| formula | space group | case | observed | theory | remark | result |
|---|---|---|---|---|---|---|
| CdHg2Zn2Se5(0 1 0) slab | Imm2, No. 44 | film thickness 4.2 Å | - | r2SCAN+D4+SOC | doubtful: it includes the strain energy of another functional's geometry | surface energy γ 0.33 J m-2 |
| B3P2Sb | Imm2, No. 44 | gallium-for-boron substitution (GaB) (next to 3 P and 1 Sb), 1/27 substitution | - | DFT-HSE06 | - | computed width of the largest electronic gap close to EF 1.173 eV; computed ε(lowest unoccupied) − ε(highest occupied) 1.173 eV |
| Na3SeH | Pm-3m | - | a = 4.559 Å (cubic antiperovskite, 300 K, synchrotron powder XRD) | DFT-PBEsol | - | unit-cell edge length a 4.499 Å; mass density 2.717 g/cm³; mean nearest-neighbour distance 2.436 Å; average distance from Se to its 12 nearest neighbors 3.181 Å |
| VNi3Se4 | P-43m, No. 215 | neutral nitrogen interstitial (N_i), relative to the pure elements, supercell of 32 atoms | - | OFR2 | doubtful: it includes the strain energy of another functional's geometry | defect formation energy 0.63 eV |
| 2H-carborundum | P63mc, No. 186 | - | band gap 3.2 eV (2H) | HSEsol | - | computed bandgap 3.07 eV |
| LaYMg4Cd2 | P4/mmm, No. 123 | - | - | HSE12 | - | compression modulus 45 GPa |
| SrLaGa2 | P-1, No. 2 | cadmium-for-gallium substitution (CdGa) (8-fold site), 1/16 substitution | - | DFT-r2SCAN | - | N(E) within ~0.4 eV of EF 0.722 states/eV per atom |
| L12 TaCo3(3 1 1) slab | Pm-3m, No. 221 | film thickness 5.4 Å | - | PBEsol+DMFT | - | maximum long-time d-shell magnetic moment in the paramagnetic phase 0.782 μB; largest instantaneous d-shell magnetic moment 1.588 μB; quasiparticle mass enhancement factor m*/mb 1.925 |